Calculated properties

- Bi3O2Se3 in I4/mmm, interstitial Co (Co_{i}): r²SCAN+rVV10, against HSE06's band edges ionization energy of the deepest defect level, measured from the nearer band edge 0.04 eV
- Zr8Cr8Ag7TlS32 in Fmm2: DFT-r2SCAN mean atomic volume 21 Å³ per atom
- In2Ir4EuGe4 in I-42m: DFT-r2SCAN shear modulus of elasticity 82 GPa, tensile modulus 208 GPa
- Zn16Si16CSb31 in C2, (20-1) surface plane: DFT-r2SCAN E_surf 0.7 J/m^2
- Zn2Sn2As3P in C2: the study of doping limits (r²SCAN+rVV10, against HSE06's band edges) n-type doping limit (E_CBM − E_F) -0.101 eV, p-type Fermi-level pinning energy above the valence-band maximum -0.15 eV
- Ti16Hf16C32N in Cm, spin polarisation off: DFT-r2SCAN calculated density 9.11 g cm⁻³, crystal binding energy relative to isolated atoms 7.51 eV per atom, density of states at the Fermi level 0.141 per eV per atom
- Ca2MnPd7P3 in I-4m2: DFT-r2SCAN calculated density 7.39 g cm⁻³, energy relative to the most stable decomposition products -15 meV/atom, crystal binding energy relative to isolated atoms 4.40 eV per atom, density of states at the Fermi level 0.33 per eV per atom
- chalcopyrite BeGeAs2: DFT-r2SCAN magnetization M 0.0 Bohr magnetons per atom
- AgSb2F12 in P-1: r²SCAN+rVV10 (remark: the magnetic order is undecided) largest site-resolved magnetic moment 0.62 μ_B, μ_0M 0.00 T, energy change from FM to the most stable non-FM ordering 0.0 meV per magnetic atom
- Ga2ZnZr2 in P4/mbm, (310) surface plane: DFT-r2SCAN E_surf 1.6 J/m^2
- CsGeI3 in R3m: r²SCAN+rVV10 calculated density 4.63 g cm⁻³, energy relative to the most stable decomposition products -14 meV/atom, crystal binding energy relative to isolated atoms 2.77 eV per atom
- TlNaO in C2/m: optB86b-vdW magnetization M 0.0 Bohr magnetons per atom
- ZrCaP2 in R-3m, face: (0 0 1): DFT-r2SCAN γ_(001) for the most stable termination 1.47 J/m^2, Φ_(001) (most stable termination) 1.57 eV
- Ruddlesden–Popper Zr2Ba3O7, (101) surface plane: r²SCAN+rVV10 (remark: may be polar) E_surf 1.6 J/m^2
- CrNi15Sb4 in P4/mmm: DFT-r2SCAN (remark: the magnetic order is undecided) largest site-resolved magnetic moment 2.66 μ_B, μ_0M 0.19 T, magnitude of the spin polarization at the Fermi level 30 %, energy change from FM to the most stable non-FM ordering 0.0 meV per magnetic atom
- BeZn3S4 in P-43m: r²SCAN+rVV10 calculated density 3.84 g cm⁻³, energy relative to the most stable decomposition products 18 meV/atom, crystal binding energy relative to isolated atoms 3.66 eV per atom
- Cu3PdSm4 in Pmm2: DFT-r2SCAN formation energy from the elements -0.4 eV per atom
- Cd4OS3 in Pmn2_1, (110) surface plane: DFT-r2SCAN E_surf 0.5 J/m^2
- Ga2Co3Y in P6/mmm: DFT-r2SCAN K_0 131 GPa
- rhombohedral Al4C3: revTPSS calculated density 2.97 g cm⁻³ [expt.: density 2.99 g/cm³ (hexagonal)]
- tetragonal LaVO4 in I41/amd, no spin: DFT-r2SCAN calculated E_g 3.5 eV [expt.: LaVO4 (monoclinic monazite, P21/c): band gap 3.5 eV (powder)]
- K2Nb3Br9 in C2/m: r²SCAN+rVV10 magnetization M 0.0 Bohr magnetons per atom
- TiNiTeO6 in P-31c: r²SCAN+U largest site-resolved magnetic moment 1.76 μ_B, μ_0M 0.00 T, energy change from FM to the most stable non-FM ordering -4 meV per magnetic atom
- Ag2InAlO4 in P-3m1: r²SCANh calculated E_g 1.9 eV
- WLa6O12 in R-3: HSEsol mean atomic volume 16 Å³ per atom
- FeBiO3 in R-3: r²SCAN+U largest site-resolved magnetic moment 4.01 μ_B, μ_0M 0.00 T, energy change from FM to the most stable non-FM ordering -9 meV per magnetic atom [expt.: FeBiO3 (R3c): saturation magnetisation 0.01488 T (film, 298 K, weak ferromagnetism, maximum field 2387 kA/m); FeBiO3 (R3c): ordered moment 3.9 μB (for Fe, give or take 0.2, including the spin that spreads onto neighbouring oxygen, at 5 K, by inelastic neutron scattering, on a single crystal)]
- PbPdGd in P-62m: DFT-r2SCAN mean atomic volume 23 Å³ per atom
- Al16Ga8In7CoO48 in C2: DFT-r2SCAN K_0 122 GPa
- ZrHfO in P2_1/c: DFT-r2SCAN calculated E_g 0.0 eV
- β-V2Zn2O7, (021) surface plane: r²SCAN+rVV10 E_surf 0.7 J/m^2
- Ag2ZnGaF7 in Imma: DFT-r2SCAN mean atomic volume 13 Å³ per atom
- B-Ta2O5 in C2/c: G0W0 with spin-orbit coupling calculated E_g 5.0 eV [expt.: Ta2O5 (Amm2): band gap 4.0 eV (powder, diffuse reflectance)]